DFT results

crystal & space group & system & functional & remark & result & experimental value \\
\hline
BaO4Sr & Pmmm & superlattice with a 1 + 1 repeat & AFQMC & - & energy of cohesion 4.459 eV atom⁻¹ & - \\
CsRb2VO4 & I-42m & at 2.5 GPa & PBEsol & - & computed smallest valence-to-conduction band gap at the same k-point 3.898 eV & - \\
tantalum monoarsenide & I4_1md & external pressure of 12 GPa & HSEsol & - & computed bandgap energy 0.0 eV & - \\
CdK2O4Zr & I-4 & - & r²SCAN+D3(BJ)-ATM & doubtful & hole conductivity effective mass (directional harmonic mean) 3.028 mₑ & - \\
Ba2CdH6 & Fm-3m & - & HSE06 & - & minimum optical phonon frequency ω_min at the Γ point (imaginary modes negative) 90.84 cm-1 & - \\
Cu2In4Ni & I4/mmm & - & r2SCAN & - & enthalpy of formation 0.0 eV atom⁻¹ & - \\
ZnAlPSe & R3m & +2.4% biaxial strain in the (0001) plane, other dimensions held & PBEsol & - & computed bandgap energy 1.7 eV & - \\
HfPdAgAl & F-43m & - & GAM & - & N(E) within ~0.2 eV of EF 0.370 states/eV per atom; ⟨vF⟩ 4.713 10⁵ m/s; Hill-averaged shear modulus GH 38.90 GPa; Hill Young's modulus EH 106.3 GPa; single-crystal elastic constant C11 148.0 GPa; single-crystal elastic constant C12 124.1 GPa & - \\
Ca2Sb & P4/nmm & - & PBEsol & doubtful & room-temperature resistivity 151 μΩ-cm & - \\
Zr3TiFe2Al6 & R3m & - & r2SCAN & doubtful & bulk modulus B 122 GPa & - \\
CNZr2 & P6_3/mmc & - & BEEF-vdW & - & computed bandgap energy 0.0 eV & - \\
wolframite-type scandium orthotantalate & - & - & HSE06+BSE & - & exciton binding energy (lowest direct state) 0.690 eV; EX (lowest bright state) 5.217 eV; RI at 589 nm (incl. excitons) 2.277 & - \\
2H-tungsten(IV) sulfide & - & - & GFN1-xTB (tight binding) & doubtful: it relaxed to a cell whose proportions differ from the given one's by over 8% & volume per atom 17 Å3/atom & volume 17.68 Å³/atom (diffraction) \\
Mg4Sr & I4/m & - & HSE06 & - & minimum optical phonon frequency ω_min at the Γ point (imaginary modes negative) 39.64 cm-1 & - \\
CoNb3 & Pm-3n & - & MN12-SX & - & N(E) within ~0.2 eV of EF 0.394 states/eV per atom & - \\
AlCu & P6/mmm & +2.4% axial strain in the [1-100] direction & r2SCAN & doubtful: the k-mesh, or the interpolation on it, may be too coarse; without LO-TO splitting & highest Γ-point phonon frequency 357 cm-1 & - \\
SrNiCuSi & R3m & - & r2SCAN & - & enthalpy of formation -0.4 eV atom⁻¹ & - \\
CdHg3S3Se & R3m & - & Stillinger-Weber (force field) & without LO-TO splitting & highest Γ-point phonon frequency 364 cm-1 & - \\
K2Pb2S3 & C2/m & - & evGW@r²SCAN & - & computed bandgap energy 2.4 eV & - \\
AlAs4Ga5P2 & R3 & uniaxially strained by +3.6% along [1-100], zero transverse strain & HSE06 & without LO-TO splitting & highest Γ-point phonon frequency 399 cm-1 & - \\
CaMg3N6Ta2 & P1 & - & PBEsol & - & aggregate shear-wave velocity VS 2.824 km/s; elastic Debye temperature θD 392.4 K & - \\
BaCoNiP2 & I-4m2 & - & PBEsol & - & magnetic moment per atom 0.1 μB/atom & - \\
Mg2Sc6NO & Fm-3m & - & PBEsol & doubtful & e-ph coupling constant 0.136; electronic mean free path at T = 300 K 10.53 nm & - \\
3R-silver indium oxide & - & -3% axial strain in the [11-20] direction & mBEEF & - & energy difference ΔE with respect to the unstrained lattice 6.484 meV per atom; σ_uniaxial (tensile > 0) -4.242 GPa & - \\
AlGa2In2P5 & Imm2 & - & HSE06 & doubtful: it includes the strain energy of another functional's geometry & formation energy referenced to the Imm2 phases of Ga4AlP5 and In4AlP5 9.947 meV per atom & - \\
KO2RbZn & I4mm & - & AK13 & doubtful & hole conductivity effective mass (directional harmonic mean) 3.213 mₑ & - \\
AlGa5N4Sb2 & P3m1 & - & LDA & doubtful: it includes the strain energy of another functional's geometry & enthalpy of formation -0.5 eV atom⁻¹ & - \\
Ga2Se2Te & I4_1md & - & HSEsol & - & volume per atom 28 Å3/atom & volume 28.26 Å³/atom (diffraction) \\
double perovskite strontium aluminum tantalate & - & - & r²SCAN+rVV10 & - & computed smallest valence-to-conduction band gap at the same k-point 4.183 eV & - \\
4H-carborundum & P6_3mc & initially P63mc & Tersoff (force field) & - & volume per atom 10 Å3/atom & SiC (R3m): volume 10.33 Å³/atom (diffraction) \\
AgAu2In2Sn & P-4m2 & ε_biax = -2.25% in the (001) plane & PET-OMAD-S (machine-learned potential) & - & minimum optical phonon frequency ω_min at the Γ point (imaginary modes negative) 37.31 cm-1 & - \\
Al3CuNbW & R3m & - & PBEsol & - & enthalpy of formation -0.3 eV atom⁻¹ & - \\